Crystal & Space group & System & Functional & Result & measured \\
\hline
Fe3Co & Immm, no. 71 & - & MACE-MPA-0 (machine-learned potential) & atomic volume 11.8 A^3/atom & - \\
IrNi3Cu2 & P-3m1 & - & PBEsol & magnetic moment per atom 0.24 Bohr magnetons per atom & - \\
VMn & Imma, no. 74 & - & r2SCAN & D(E) averaged from about 0.2 eV below to about 0.2 eV above EF 0.624 states/eV per atom; Fermi-surface average of vF 4.504 10⁵ m/s; G_Hill 126.0 GPa; Hill Young's modulus EH 324.4 GPa; νH 0.288; polycrystalline longitudinal sound velocity 7.489 km/s & - \\
Rb2MoOCl5 & I4mm, no. 107 & +2% (110) biaxial strain, out-of-plane dimension fixed & r2SCAN & ⟨dNN⟩ 2.513 Å; shortest bond length from Rb to its first coordination sphere 3.533 Å; longest Rb bond length in the first coordination shell 3.632 Å & - \\
Ag2ZnSiO4 & Pc & +1.6% biaxial strain in the (001) plane & r2SCAN & atomic volume 13.2 A^3/atom & unstrained Ag2ZnSiO4 (Pc): volume 12.98 Å³/atom (diffraction) \\
NaHg2GaSe3S & Cm, no. 8 & - & PET-OMat-S (machine-learned potential) & atomic volume 28.3 A^3/atom & - \\
NaInGa4Se8 & P-42m & - & PBEsol & B0 28 GPa & - \\
PrAgAl3 & I4mm & +0.75% biaxial strain in the (100) plane & PBEsol & magnetic moment per atom 0.44 Bohr magnetons per atom & - \\
Nb5MoCo4 & P4/mmm, no. 123 & (001) plane strained biaxially by -1.5% & r2SCAN+rVV10 & D(E) averaged from about 0.2 eV below to about 0.2 eV above EF 1.141 states/eV per atom & - \\
murdochite-type Mg6MnO8 & - & -1% uniaxial deformation along [001] & vdW-DF-C09 & maximum local spin moment 2.727 μB & - \\
Li2HgSiSSe3 & P1, no. 1 & P1 ordered phase, 50% dissimilar pairs & r2SCAN & heat of formation -0.88 eV/atom & - \\
Bi2Te3 & P-3m1, no. 164 & (0001) plane strained biaxially by -1% & HSE06+D3 & calculated smallest direct gap 1.144 eV; direction-averaged hole mass mh (harmonic mean) 0.434 m0; E_strain 1.484 meV per atom; mean in-plane stress σ∥ (positive = tensile) -0.693 GPa & unstrained Bi2Te3 (R-3m): smallest direct gap 0.18 eV, hole mass 0.21 m_e (300 K) \\